Simulation summary

When monoclinic ZrPt3Ge4 (space group Pm, #6) (in the ZrNi3Ge4 lattice) is calculated with PBEsol, the density of states within about 0.2 eV of the Fermi level is 0.358 states/eV per atom.
When 1T-WS2 (space group P-3m1) is calculated with LDA+SOC, the density of states within about 0.2 eV of the Fermi level is 0.406 states/eV per atom.
When trigonal V3MoN2 (space group P3m1, #156) is calculated with PBEsol, the lowest optical phonon at the zone centre (negative if imaginary) is 85.23 cm⁻¹.
When cubic Laves phase PuPt2 is calculated with HSE06, the spin polarisation near the Fermi level is 54.74 % and the largest spin moment on one atom is 5.098 μB.
When tetragonal Au2CdSiTe4 (space group I-42m, #121) is calculated with HSE06, the energy of formation is -0.20 eV per atom.
We ran r2SCAN on hexagonal Mo4CuGeC2 (space group P-6m2, #187) and found that its computed band gap is 0.00 eV.
We ran r2SCAN on trigonal BeCd5Te6 (space group P3m1, #156) (-2.4% biaxial strain parallel to (11-20)) and found that its volume is 32.5 Å³ per atom.
When orthorhombic Mn3Co3Al5Ge (space group Cmm2, #35) is calculated with PBEsol, the energy of formation is -0.40 eV per atom.
When L12 FePd3 (FM) is calculated with WC, the density of states within about 0.4 eV of the Fermi level is 0.966 states/eV per atom, the spin polarisation near the Fermi level is -48.41 % and the largest spin moment on one atom is 3.328 μB. Experiment gives FePd3 (Cu3Au type, Pm-3m) an ordered moment of 2.7 μB (for Fe).
We ran PBEsol on tetragonal Eu2STe (space group P4/mmm, #123) (under uniaxial strain of +1% in the [100] direction) and found that its mean Fermi velocity is 0.570 10⁵ m/s, its spin polarisation near the Fermi level is 94.79 %, its largest spin moment on one atom is 6.583 μB, its energy relative to the unstrained cell is 0.464 meV/atom and its uniaxial stress, positive in tension is 0.642 GPa.
We ran PBEsol on tetragonal NbPd5Si (space group P4/mmm, #123) and found that its bulk modulus is 206 GPa.
When tetragonal MgMnSTe (space group P4/mmm, #123) is calculated with rVV10+SOC (remark: not the ground state), the net moment is 1.12 μB per atom.
We ran MACE-MPA-0+D3(BJ) (machine-learned potential) on monoclinic Sr2BiTaO6 (space group C2/m, #12) and found that its volume is 15.0 Å³ per atom.
We ran rev-vdW-DF2 on AsF4 (space group P1) and found that its volume is 14.1 Å³ per atom.
We ran r2SCAN on orthorhombic RbKS (space group Pnma, #62) and found that its computed band gap is 2.86 eV.
When Zr6MoCu (space group Pmmm) is calculated with r2SCAN+SOC, the computed band gap is 0.00 eV.
When monoclinic PtCu6Al7 (space group P2/m, #10) is calculated with r2SCAN, the density is 6.888 g/cm³, the mean distance to the nearest neighbour is 2.564 Å, the lattice constant a is 6.465 Å, the lattice constant b is 3.209 Å, the lattice constant c is 8.958 Å and the β of the conventional cell is 96.97 °.
We ran SevenNet-l3i5+D3(BJ) (machine-learned potential) on rhombohedral GaScO3 (space group R3m, #160) and found that its energy of formation is -2.51 eV per atom.
When RbAg2TlSe2 (space group Pmma) is calculated with HSE06, the volume is 28.7 Å³ per atom.
We ran PET-OMat-S (machine-learned potential) on monoclinic Ba6Se4S (space group C2/m, #12) (-2% biaxial strain parallel to (100)) and found that its energy relative to the unstrained cell is 5.095 meV/atom and its mean in-plane stress, positive in tension is -1.046 GPa.
We ran SevenNet-0 (machine-learned potential) on BaRh3Sn2 (space group P6/mmm) (-3% biaxial strain in the (11-20) plane) and found that its volume is 21.1 Å³ per atom.
We ran PBEsol on orthorhombic Cu2SiS2Te (space group Imm2, #44) and found that its hole mass (harmonic mean over directions) is 0.289 m_e, its shear modulus (Hill average) is 33.63 GPa, its Young's modulus (Hill average) is 88.43 GPa, its Poisson's ratio (Hill average) is 0.315 and its longitudinal speed of sound in a polycrystal is 5.057 km/s.
When trigonal Ag3AlGa2S6 (space group P31c, #159) (under uniaxial strain of +1.6% in the [11-20] direction) is calculated with HSE06, the computed band gap is 2.03 eV.
We ran HSE06 on TiGeSe (space group P4/nmm) (+1% uniaxial strain along [100], other dimensions held) and found that its computed band gap is 0.00 eV.
When vacancy-ordered double perovskite Cs2TeBr6 is calculated with AM05, the computed band gap is 2.19 eV. As measured, Cs2TeBr6 (Fm-3m) has an optical gap of 2.68 eV (powder, UV-visible absorption).
When hexagonal Y8Pd (space group P-62m, #189) is calculated with SevenNet-l3i5 (machine-learned potential), the bulk modulus is 44 GPa.
When cubic MgScRhPt (space group F-43m, #216) is calculated with HSE06, the elastic constant C44 is 74.56 GPa, the Poisson's ratio (Hill average) is 0.363, the longitudinal speed of sound in a polycrystal is 4.574 km/s, the transverse speed of sound in a polycrystal is 2.121 km/s and the elastic Debye temperature is 282.6 K.
We ran r2SCAN+rVV10 on SiBi4Te7 (space group P-3m1) (-1.5% biaxial strain in the (0001) plane) and found that its lattice constant a is 4.276 Å, its lattice constant c is 24.83 Å, its density is 7.422 g/cm³, its mean distance to the nearest neighbour is 3.031 Å, its shortest distance from Bi to its first shell of neighbours is 3.041 Å and its longest distance from Bi to its first shell of neighbours is 3.264 Å.
We ran LDA on Hf2ZrSnS8 (space group P1) and found that its computed band gap is 0.47 eV.
When tetragonal SnSi4 (space group I-4m2, #119) (+1% biaxial strain parallel to (001)) is calculated with PBEsol, the volume is 22.8 Å³ per atom.
When B2 TiNi (space group Pm-3m) is calculated with r2SCAN, the density is 6.633 g/cm³, the mean distance to the nearest neighbour is 2.588 Å, the lattice constant a is 2.988 Å and the shortest distance from Ni to another atom is 2.588 Å. As measured, it has a density of 6.5 g/cm³ (β) and a = 3.02 Å (CsCl type).
We ran r2SCAN on trigonal Ba3SrGe2O6 (space group P-3m1, #164) and found that its volume is 18.6 Å³ per atom.